{"formula": "Li2PbNAs", "sg": "P4/mmm", "case": "biaxially strained by -0.5% in the (001) plane", "xc": "LDA", "cell volume per atom [Å3/atom]": 15.2}
{"formula": "TiSnF8", "case": "2D form, +1% equibiaxial in-plane strain", "xc": "HSEsol", "E_vac − E_CBM [eV]": 6.46}
{"formula": "Ca2CoNi6P4", "sg": "Pmn21", "xc": "PBE", "E_form [eV atom⁻¹]": -0.74}
{"formula": "Ge2SbS2I3", "sg": "Cmcm", "case": "at 1 GPa", "xc": "PBEsol", "conduction-band effective mass [m_0]": 0.20}
{"formula": "VPdGa", "sg": "Amm2", "xc": "PBE", "lattice constant a [Å]": 8.048, "unit-cell edge length b [Å]": 4.363, "cell length c [Å]": 7.629}
{"formula": "Al6P5As", "sg": "P3m1", "case": "biaxially strained by +2% in the (0001) plane", "xc": "PBEsol", "cell volume per atom [Å3/atom]": 21.5}
{"formula": "PZT 50/50", "sg": "P4/mmm", "xc": "r2SCAN", "E_form [eV atom⁻¹]": -2.57}
{"formula": "YNi2Si2", "sg": "I4/mmm", "expt.": "a = 3.963, c = 9.544 Å (powder X-ray diffraction)", "xc": "PBEsol", "lattice constant a [Å]": 3.925, "cell length c [Å]": 9.450, "mass per unit volume [g/cc]": 5.988, "average nearest-neighbor distance [Å]": 2.428, "minimum first-shell coordination distance d_min of Si [Å]": 2.279, "maximum first-shell bond length around silicon [Å]": 2.408}